Calculated properties

| crystal | symmetry | system | theory | remark | highest Γ-point phonon frequency [cm-1] | experiment |
|---|---|---|---|---|---|---|
| Mn2AlPb | I4mm, #107 | - | PET-OMat-S (machine-learned potential) | without LO-TO splitting | 319 | - |
| Ca2Zr3O8 | C2/m, #12 | - | rigid-ion Morse (force field) | without LO-TO splitting | 782 | - |
| YLaCu | Cmcm, #63 | - | PBEsol | without LO-TO splitting | 142 | - |
| AlHf4N4 | I4/m, #87 | - | PET-OMat-S (machine-learned potential) | without LO-TO splitting | 536 | - |
| La2Hf2O5Se2 | I4/mmm, #139 | - | r2SCAN+D3(BJ) | without LO-TO splitting | 870 | - |
| CdZnSi2SbP3 | P1, #1 | 8 GPa | PBEsol | without LO-TO splitting | 529 | - |
| CuSiSO2 | Pmc2_1, #26 | - | r2SCAN+D3(BJ) | without LO-TO splitting | 960 | - |
| Bi3SbO2Se4 | Cm, #8 | - | PBEsol | without LO-TO splitting | 491 | - |
| PtPdAl2 | Fm-3m | - | SevenNet-l3i5 (machine-learned potential) | without LO-TO splitting | 227 | - |
| TaMoS3Te | P3m1, #156 | - | r2SCAN+D3(BJ) | without LO-TO splitting | 444 | - |
| WNb2Si2 | P4/mbm, #127 | - | PBEsol | without LO-TO splitting | 476 | - |
| Pb2Sn2Se2STe | Cm, #8 | (001) biaxial strain, ε = +1% | HSE06 | doubtful: the cells may differ in a second way, such as a distortion that only some of them made, so their differences needn't come from the stated change; without LO-TO splitting | 170 | - |
| TiPt2Ga | P6_3/mmc, #194 | - | PET-MAD-S 1.6 (machine-learned potential) | without LO-TO splitting | 239 | - |
| TiMnIrNi | Pmmm, #47 | - | r2SCAN | not the ground state; without LO-TO splitting | 289 | - |
| CaMg5P4 | P-3m1, #164 | (0001) biaxial strain, ε = +2.4% | r2SCAN | without LO-TO splitting | 355 | - |
| CdZn2Se3 | P3m1 | - | HISS | without LO-TO splitting | 234 | - |
| NbIn3 | I4/mmm, #139 | - | HSE06 | without LO-TO splitting | 181 | - |
| In3GaTe4 | R3m, #160 | - | rVV10 | without LO-TO splitting | 223 | - |
| wolframite NiWO4 | - | - | PBEsol | not the ground state; without LO-TO splitting | 829 | highest zone-centre phonon = 887 cm⁻¹ (powder, Raman scattering) |
| MgInBr2Cl | P4/mmm, #123 | - | LDA | without LO-TO splitting | 366 | - |
| Ga2Al3O8 | C2/m, #12 | (010) biaxial strain, ε = -2% | SevenNet-0 (machine-learned potential) | without LO-TO splitting | 738 | - |
| Cd4S2SeTe | Cm | - | optB88-vdW | without LO-TO splitting | 253 | - |
| K2TaNbO6 | Imm2 | +2% biaxial strain in the (010) plane | r2SCAN | without LO-TO splitting | 900 | - |
| LaNi3Cu2 | P6/mmm, #191 | (0001) biaxial strain, ε = +2.4% | r2SCAN | without LO-TO splitting | 290 | - |
| ScAgSSe | Cm, #8 | (010) biaxial strain, ε = -2% | r2SCAN | without LO-TO splitting | 313 | - |
| ScGaAl2N4 | Cmmm, #65 | +0.75% [100] uniaxial strain | r2SCAN | without LO-TO splitting | 758 | - |
| Bi2S2Te | C2/m, #12 | +0.75% [100] uniaxial strain | rev-vdW-DF2 | without LO-TO splitting | 231 | - |
| TaGaSeCl4 | C2, #5 | -1% [100] uniaxial strain | r2SCAN+rVV10 | without LO-TO splitting | 363 | - |
| Ti2WMoS2Se6 | Pmm2, #25 | (010) biaxial strain, ε = +2% | r2SCAN+D3(BJ) | without LO-TO splitting | 382 | - |
| BaCaHf2O6 | Imm2, #44 | fixed SrCaHf2O6 cell | r2SCAN | without LO-TO splitting | 840 | - |
| HfIn3N4 | Pm-3m | +1.6% biaxial strain in the (110) plane, other dimensions held | GFN1-xTB (tight binding) | without LO-TO splitting | 300 | - |
| As4Se3 | R-3m | at 6 GPa | r2SCAN+D3(BJ) | without LO-TO splitting | 279 | - |